Computed values

VW2Ir3 (Pmmm) by r2SCAN -> ε$_{2}$ at 0.5 eV excluding the intraband (Drude) term 42, ε$_{2}$ at 0.75 eV excluding the intraband (Drude) term 17, ε$_{2}$ at 1 eV excluding the intraband (Drude) term 18, ε$_{2}$ at 1.25 eV excluding the intraband (Drude) term 24, ε$_{2}$ at 1.5 eV excluding the intraband (Drude) term 28, ε$_{2}$ at 2 eV excluding the intraband (Drude) term 27
RbBiZnSe$_{3}$ (P2$_{1}$/m, monoclinic) by r²SCAN+rVV10 -> formation energy from the elements -0.86 eV/atom
TlTa$_{2}$S$_{4}$ (Imm2, orthorhombic) by r2SCAN -> atomic volume 22.7 Å³ per atom
Mg$_{2}$IrCu$_{3}$ (R$\bar{3}$m, rhombohedral) by r2SCAN -> ε$_{2}$ at 0.5 eV excluding the intraband (Drude) term 48, ε$_{2}$ at 0.75 eV excluding the intraband (Drude) term 43, ε$_{2}$ at 1 eV excluding the intraband (Drude) term 29, ε$_{2}$ at 1.25 eV excluding the intraband (Drude) term 31, ε$_{2}$ at 1.5 eV excluding the intraband (Drude) term 25, ε$_{2}$ at 2 eV excluding the intraband (Drude) term 25
PdPt$_{5}$Cu$_{6}$ (P2/m, monoclinic) by r2SCAN -> Pd-4d N(E$_{F}$) per eV per Pd atom 0.59, Pt-5d N(E$_{F}$) per eV per Pt atom 0.82, Cu-3d N(E$_{F}$) per eV per Cu atom 0.40
Sc$_{2}$VGaN (P4/mmm, tetragonal) by r²SCAN + SOC -> orbital magnetic moment of vanadium with spins along c -0.025 μB, orbital moment of V for a-axis magnetisation -0.023 μB
Mg$_{3}$Ag$_{6}$In$_{2}$ (C2/m, monoclinic) by r2SCAN -> ratio of absorption cross-section to particle volume for a small sphere suspended in water at wavelengths of 400 to 700 nm 12 μm²/μm³, ratio of absorption cross-section to particle volume for a small sphere suspended in water at wavelengths of 700 to 1350 nm 4.4 μm²/μm³
MgRuCuGa (F$\bar{4}$3m, cubic) by r2SCAN -> Ru 4d orbital occupancy per atom 7.9, Ru 4d-band center vs. E$_{F}$ (occupied states) -2.07 eV, Cu 3d orbital occupancy per atom 9.7, Cu 3d-band center vs. E$_{F}$ (occupied states) -3.67 eV, Ga 4s orbital occupancy per atom 1.2, Ga 4s-band center vs. E$_{F}$ (occupied states) -7.55 eV
Cu$_{12}$Au$_{3}$Zn (P4/mmm, tetragonal) by r2SCAN -> mean Cu Bader volume 11.5 Å^3, mean Au Bader volume 18.0 Å^3, mean Zn Bader volume 11.8 Å^3
CaSi$_{6}$N$_{8}$ (Imm2, orthorhombic) by r²SCAN + SOC -> energy separation of the spin-split valence bands 0.00 meV, conduction-band spin splitting Δ$_{c}$ 0.00 meV
C6H8AgN3O2 (P21) by HSE06 -> calculated smallest direct gap 5.27 eV, calculated fundamental gap including spin–orbit effects 5.25 eV
Co2MnS4 (Imma) by r2SCAN -> plasma frequency 1.80 eV, √⟨v_F²⟩ 2.68 ×10⁵ m/s, ρ·λ 43.6 ×10⁻¹⁶ Ω m², lowest Drude plasma frequency 1.73 eV, maximum Drude plasma frequency 1.84 eV, ρ$_{0λ}$ along the best axis 41.8 ×10⁻¹⁶ Ω m²
K$_{2}$Na$_{3}$TlCl$_{6}$ (C2/m, monoclinic) by r²SCAN+rVV10 -> atomic volume 26.0 Å³ per atom
C$_{6}$H$_{5}$Cl$_{2}$N (P2$_{1}$/c, monoclinic) by r²SCAN+rVV10 -> H–N nearest-neighbor distance 1.01 angstrom, C–H nearest-neighbor distance 1.08 angstrom, shortest C–C bond length 1.38 angstrom, C–N nearest-neighbor distance 1.38 angstrom, C–Cl nearest-neighbor distance 1.74 angstrom
FrLa$_{2}$F$_{7}$ (Cmmm, orthorhombic) by r²SCAN shifted to the HSE06 gap -> direct-transition absorption onset at α = 1 × 10⁴ cm⁻¹ 8.36 eV, calculated absorption threshold measured from the band-gap energy 0.23 eV, direct-transition absorption onset at α = 10 × 10⁴ cm⁻¹ 8.77 eV, α$_{direct}$ at λ = 589 nm 0.00 per μm, theoretical maximum power conversion efficiency of a 0.5 μm thick solar cell from direct absorption 0.0 %
NaVTcS$_{3}$ (P$\bar{1}$, triclinic) by r2SCAN -> CBM effective mass 1.20 m_0
NdRh3B2 (P6/mmm) by r2SCAN -> reflectivity at 450 nm 45 %, reflectivity at 550 nm 50 %, reflectivity at 633 nm 58 %, reflectivity at 650 nm 59 %
CaGa$_{2}$Al$_{2}$ (P4/nmm, tetragonal) by r2SCAN -> atomic volume 20.1 Å³ per atom [measured: CaGa2Al2 (I4/mmm): volume 20.16 Å³/atom (diffraction)]
Y$_{2}$TeO$_{6}$ (P321, trigonal) by r2SCAN -> in-plane (ab) electron effective mass 0.80 m_0, electron effective mass along c 1.0 m_0
Cs$_{2}$CrCl$_{5}$·4H$_{2}$O (C2/c, monoclinic) by r²SCAN+U -> formation energy from the elements -1.44 eV/atom
Zr2Co21B6 (Fm-3m) by r2SCAN -> magnetic moment per atom 0.95 μ_B/atom
Ag$_{2}$HgGeSe$_{4}$ (I$\bar{4}$2m, tetragonal) by r²SCAN+rVV10 -> real part of the dielectric constant at a wavelength of 633 nm 7.9, ε$_{2}$ at 633 nm 5.9
Hf$_{3}$C$_{2}$ (Fddd, orthorhombic) by r2SCAN -> formation energy from the elements -0.93 eV/atom
Ni$_{6}$IrZn (P4/mmm, tetragonal) by r2SCAN -> bulk modulus B 213 GPa